DFT results

Calculations on Cr$_{4}$AlCuS$_{8}$ in F$\bar{4}$3m, #216 (under 6 GPa) with SevenNet-0 (machine-learned potential) yield a mean atomic volume of 17 Å³ per atom.

Calculations on HfZr6TiN8 in P2/m with r2SCAN yield a mean atomic volume of 12 Å³ per atom.

With rVV10, we obtain for Al$_{2}$B$_{2}$N$_{3}$As in Pmm2, #25 a mean atomic volume of 14 Å³ per atom.

Calculations on LuAlO$_{3}$ (LuAP) in P6$_{3}$/mmc, #194 with PET-OMAD-S (machine-learned potential) yield a mean atomic volume of 11 Å³ per atom.

Calculations on Zn$_{7}$MgO$_{8}$ in R3m, #160 (-0.5% (10$\bar{1}$0) biaxial strain) with PBE yield a mean atomic volume of 12 Å³ per atom.

Calculations on Ni8In3Bi in P-6m2 (at 3 GPa) with PBE yield a mean atomic volume of 14 Å³ per atom.

Calculations on IrRuNa$_{4}$O$_{6}$ in C2, #5 (under 2 GPa) with MACE-MPA-0 (machine-learned potential) yield a mean atomic volume of 12 Å³ per atom.

Calculations on AlGa$_{2}$InSb$_{4}$ in Pmm2, #25 with LDA yield a mean atomic volume of 30 Å³ per atom.

With SevenNet-l3i5 (machine-learned potential), we obtain for CrVO$_{4}$ (chromium vanadate) in Cmmm, #65 a mean atomic volume of 10 Å³ per atom. As measured, CrVO4 (Cmcm) has a volume of 11.38 Å³/atom (diffraction).

Calculations on Ga3AlN4 in Cm with GFN1-xTB (tight binding) yield a mean atomic volume of 13 Å³ per atom.

With MACE-MPA-0 (machine-learned potential), we obtain for Zn$_{2}$CdMgO$_{4}$ in P3m1, #156 (-1.5% (0001) biaxial strain) a mean atomic volume of 13 Å³ per atom.

With PET-OMat-S (machine-learned potential), we obtain for W3MoO12 in P4/mmm (+2% biaxial strain in the (110) plane) a mean atomic volume of 15 Å³ per atom.